Fe3O3(OH)3·H2O [P21], transition: Néel; HSE06 fit to orders; Néel temperature in the mean-field approximation from a fit to HSE06 energies of magnetic configurations 652 K; θ_CW (HSE06, fit to magnetic configurations) -696 K; width of the magnon spectrum from mapping HSE06 energies of magnetic orders onto a spin model 76 meV; magnon velocity from HSE06 energy mapping 21.3 km/s
SrLa2Re4O12 [Pm], transition: Néel; HSE06 fit to orders; Néel temperature in the mean-field approximation from a fit to HSE06 energies of magnetic configurations 1702 K; θ_CW (HSE06, fit to magnetic configurations) -1960 K; width of the magnon spectrum from mapping HSE06 energies of magnetic orders onto a spin model 305 meV; magnon velocity from HSE06 energy mapping 99.0 km/s
cobalt metaborate [C2/c], transition: Néel; HSE06 fit to orders; Néel temperature in the mean-field approximation from a fit to HSE06 energies of magnetic configurations 41 K; θ_CW (HSE06, fit to magnetic configurations) 5 K; width of the magnon spectrum from mapping HSE06 energies of magnetic orders onto a spin model 11 meV; magnon velocity from HSE06 energy mapping 2.4 km/s
copper(II) sulfate [C2/c], transition: Néel; HSE06 fit to orders; Néel temperature in the mean-field approximation from a fit to HSE06 energies of magnetic configurations 28 K; θ_CW (HSE06, fit to magnetic configurations) -24 K; width of the magnon spectrum from mapping HSE06 energies of magnetic orders onto a spin model 15 meV; magnon velocity from HSE06 energy mapping 8.3 km/s; vs experiment: CuSO4 (Pnma): Curie-Weiss temperature = -72 K (magnetic susceptibility)
SrNdCrRuO6 [P21], transition: Néel; HSE06 fit to orders; Néel temperature in the mean-field approximation from a fit to HSE06 energies of magnetic configurations 380 K; θ_CW (HSE06, fit to magnetic configurations) -448 K; width of the magnon spectrum from mapping HSE06 energies of magnetic orders onto a spin model 87 meV; magnon velocity from HSE06 energy mapping 34.0 km/s
Co2TaO5 [P-1], transition: Néel; HSE06 fit to orders; Néel temperature in the mean-field approximation from a fit to HSE06 energies of magnetic configurations 47 K; θ_CW (HSE06, fit to magnetic configurations) -21 K; width of the magnon spectrum from mapping HSE06 energies of magnetic orders onto a spin model 11 meV; magnon velocity from HSE06 energy mapping 4.3 km/s
chromium trifluoride [Imma], transition: Néel; HSE06 fit to orders; Néel temperature in the mean-field approximation from a fit to HSE06 energies of magnetic configurations 91 K; θ_CW (HSE06, fit to magnetic configurations) -91 K; width of the magnon spectrum from mapping HSE06 energies of magnetic orders onto a spin model 16 meV; magnon velocity from HSE06 energy mapping 6.0 km/s; vs experiment: CrF3 (R-3c): Curie-Weiss temperature = -124 K
Sr2ReO4 [I4/mmm], transition: Néel; HSE06 fit to orders; Néel temperature in the mean-field approximation from a fit to HSE06 energies of magnetic configurations 1576 K; θ_CW (HSE06, fit to magnetic configurations) -1863 K; width of the magnon spectrum from mapping HSE06 energies of magnetic orders onto a spin model 285 meV; magnon velocity from HSE06 energy mapping 111.0 km/s
MnTcO3 [R3c], transition: Néel; HSE06 fit to orders; Néel temperature in the mean-field approximation from a fit to HSE06 energies of magnetic configurations 499 K; θ_CW (HSE06, fit to magnetic configurations) -596 K; width of the magnon spectrum from mapping HSE06 energies of magnetic orders onto a spin model 103 meV; magnon velocity from HSE06 energy mapping 10.4 km/s
Li2Fe2Ru2O9 [P3c1], transition: Néel; HSE06 fit to orders; Néel temperature in the mean-field approximation from a fit to HSE06 energies of magnetic configurations 789 K; θ_CW (HSE06, fit to magnetic configurations) -669 K; width of the magnon spectrum from mapping HSE06 energies of magnetic orders onto a spin model 197 meV; magnon velocity from HSE06 energy mapping 17.0 km/s
Ti2RuO6 [P21/c], transition: Néel; HSE06 fit to orders; Néel temperature in the mean-field approximation from a fit to HSE06 energies of magnetic configurations 443 K; θ_CW (HSE06, fit to magnetic configurations) -532 K; width of the magnon spectrum from mapping HSE06 energies of magnetic orders onto a spin model 117 meV; magnon velocity from HSE06 energy mapping 44.0 km/s
NiAs-type manganese monoxide [P63/mmc], transition: Néel; HSE06 fit to orders; Néel temperature in the mean-field approximation from a fit to HSE06 energies of magnetic configurations 329 K; θ_CW (HSE06, fit to magnetic configurations) -888 K; width of the magnon spectrum from mapping HSE06 energies of magnetic orders onto a spin model 59 meV; magnon velocity from HSE06 energy mapping 24.2 km/s; vs experiment: MnO (fcc, Fm-3m): Curie-Weiss temperature = -610 K
Fe2VO5 [C2/c], transition: Néel; HSE06 fit to orders; Néel temperature in the mean-field approximation from a fit to HSE06 energies of magnetic configurations 444 K; θ_CW (HSE06, fit to magnetic configurations) -106 K; width of the magnon spectrum from mapping HSE06 energies of magnetic orders onto a spin model 68 meV; magnon velocity from HSE06 energy mapping 14.1 km/s
InV3O8 [C2], transition: Néel; HSE06 fit to orders; Néel temperature in the mean-field approximation from a fit to HSE06 energies of magnetic configurations 52 K; θ_CW (HSE06, fit to magnetic configurations) -33 K; width of the magnon spectrum from mapping HSE06 energies of magnetic orders onto a spin model 10 meV; magnon velocity from HSE06 energy mapping 2.8 km/s
nickel(II) oxide [P63/mmc], transition: Néel; HSE06 fit to orders; Néel temperature in the mean-field approximation from a fit to HSE06 energies of magnetic configurations 337 K; θ_CW (HSE06, fit to magnetic configurations) -293 K; width of the magnon spectrum from mapping HSE06 energies of magnetic orders onto a spin model 94 meV; magnon velocity from HSE06 energy mapping 28.7 km/s; vs experiment: NiO (Fm-3m): Curie-Weiss temperature = -1310 K, highest magnon energy = 117 meV (roughly, at 78 K, by inelastic neutron scattering, on a crystal with four domains)
BiNbReO6 [Pc], transition: Néel; HSE06 fit to orders; Néel temperature in the mean-field approximation from a fit to HSE06 energies of magnetic configurations 349 K; θ_CW (HSE06, fit to magnetic configurations) -606 K; width of the magnon spectrum from mapping HSE06 energies of magnetic orders onto a spin model 69 meV; magnon velocity from HSE06 energy mapping 44.0 km/s
molybdenum sesquioxide [R-3c], transition: Néel; HSE06 fit to orders; Néel temperature in the mean-field approximation from a fit to HSE06 energies of magnetic configurations 1785 K; θ_CW (HSE06, fit to magnetic configurations) -2150 K; width of the magnon spectrum from mapping HSE06 energies of magnetic orders onto a spin model 299 meV; magnon velocity from HSE06 energy mapping 84.3 km/s
copper metasilicate [Pnma], transition: Néel; HSE06 fit to orders; Néel temperature in the mean-field approximation from a fit to HSE06 energies of magnetic configurations 34 K; θ_CW (HSE06, fit to magnetic configurations) -37 K; width of the magnon spectrum from mapping HSE06 energies of magnetic orders onto a spin model 19 meV; magnon velocity from HSE06 energy mapping 6.0 km/s
BaCrRuH6 [Cc], transition: Néel; HSE06 fit to orders; Néel temperature in the mean-field approximation from a fit to HSE06 energies of magnetic configurations 110 K; θ_CW (HSE06, fit to magnetic configurations) -122 K; width of the magnon spectrum from mapping HSE06 energies of magnetic orders onto a spin model 15 meV; magnon velocity from HSE06 energy mapping 9.1 km/s
AlVBO4 [Pnma], transition: Néel; HSE06 fit to orders; Néel temperature in the mean-field approximation from a fit to HSE06 energies of magnetic configurations 88 K; θ_CW (HSE06, fit to magnetic configurations) -106 K; width of the magnon spectrum from mapping HSE06 energies of magnetic orders onto a spin model 16 meV; magnon velocity from HSE06 energy mapping 7.1 km/s
DyFeO3 [R3c], transition: Néel; HSE06 fit to orders; Néel temperature in the mean-field approximation from a fit to HSE06 energies of magnetic configurations 744 K; θ_CW (HSE06, fit to magnetic configurations) -792 K; width of the magnon spectrum from mapping HSE06 energies of magnetic orders onto a spin model 77 meV; magnon velocity from HSE06 energy mapping 26.2 km/s
NaCu2O2 [C2/m], transition: Néel; HSE06 fit to orders; Néel temperature in the mean-field approximation from a fit to HSE06 energies of magnetic configurations 45 K; θ_CW (HSE06, fit to magnetic configurations) 40 K; width of the magnon spectrum from mapping HSE06 energies of magnetic orders onto a spin model 45 meV; magnon velocity from HSE06 energy mapping 2.3 km/s
vanadium monoxide [Pmmn], transition: Néel; HSE06 fit to orders; Néel temperature in the mean-field approximation from a fit to HSE06 energies of magnetic configurations 1272 K; θ_CW (HSE06, fit to magnetic configurations) -2457 K; width of the magnon spectrum from mapping HSE06 energies of magnetic orders onto a spin model 241 meV; magnon velocity from HSE06 energy mapping 65.8 km/s
MnV4O5 [C2/m], transition: Néel; HSE06 fit to orders; Néel temperature in the mean-field approximation from a fit to HSE06 energies of magnetic configurations 963 K; θ_CW (HSE06, fit to magnetic configurations) -1572 K; width of the magnon spectrum from mapping HSE06 energies of magnetic orders onto a spin model 205 meV; magnon velocity from HSE06 energy mapping 32.2 km/s
Rb2CuFeCl6 [Fm-3m], transition: Néel; HSE06 fit to orders; Néel temperature in the mean-field approximation from a fit to HSE06 energies of magnetic configurations 79 K; θ_CW (HSE06, fit to magnetic configurations) -238 K; width of the magnon spectrum from mapping HSE06 energies of magnetic orders onto a spin model 16 meV; magnon velocity from HSE06 energy mapping 12.2 km/s
manganese silicon nitride [Pna21], transition: Néel; HSE06 fit to orders; Néel temperature in the mean-field approximation from a fit to HSE06 energies of magnetic configurations 756 K; θ_CW (HSE06, fit to magnetic configurations) -942 K; width of the magnon spectrum from mapping HSE06 energies of magnetic orders onto a spin model 80 meV; magnon velocity from HSE06 energy mapping 25.8 km/s